Simulation summary

GaIn₂P₃ [Imm2] by DFT-LDA -> mean atomic volume 23.1 Å³ per atom
Pb3SnS4 [R-3m], at 6 GPa by SCAN -> mean atomic volume 23.7 Å³ per atom
Fr2NaGaCl6 [Fm-3m] by DFT (r2SCAN) -> mean atomic volume 28.5 Å³ per atom
Cs₂PbClI₃Br₂ [Fmm2] by DFT-LDA -> mean atomic volume 36.6 Å³ per atom
Ti₆TaMoGe₄ [C2/m] by vdW-DF3-opt2 -> mean atomic volume 15.6 Å³ per atom
Ba₃Lu₂O₇ [I4/mmm], biaxial ε_∥ = +1%, (110) plane by MACE-MPA-0 (machine-learned potential) -> mean atomic volume 17.5 Å³ per atom
rutile hafnium oxide, biaxial ε_∥ = -1%, (001) plane by PET-OMat-S (machine-learned potential) -> mean atomic volume 12.5 Å³ per atom [experimental value: unstrained HfO2 (P21/c): volume 11.53 Å³/atom (diffraction)]
ordered In₀.₅Al₀.₅N [R3̄m], at 3 gigapascals by PBEsol+D3(BJ) -> mean atomic volume 10.1 Å³ per atom
Hf₃MoRu₂ [P4/mmm] by DFT (r2SCAN) -> mean atomic volume 17.3 Å³ per atom
In₆PAs₅ [C222] by r²SCAN+D3(BJ)-ATM -> mean atomic volume 27.7 Å³ per atom
rock-salt zirconium nitride, +1.5% uniaxial strain parallel to [111] by vdW-DF3-opt1 -> mean atomic volume 12.0 Å³ per atom [experimental value: unstrained ZrN (Fm-3m): volume 11.99 Å³/atom (diffraction)]
ordered Ba₀.₂₅Ca₀.₇₅O [Cmmm] by hybrid DFT (HSE06) -> mean atomic volume 15.7 Å³ per atom
Mg₂Y₃In [P3̄m1] by DFT (r2SCAN) -> mean atomic volume 27.0 Å³ per atom
Al₅P₃Se₃ [Pmm2] by DFT (r2SCAN) -> mean atomic volume 22.5 Å³ per atom
BaAg₂Si₂ [I4/mmm], biaxial ε_∥ = +2%, (110) plane by HISS -> mean atomic volume 22.4 Å³ per atom
LaIrGa₅ [P4/mmm] by vdW-DF2 -> mean atomic volume 22.6 Å³ per atom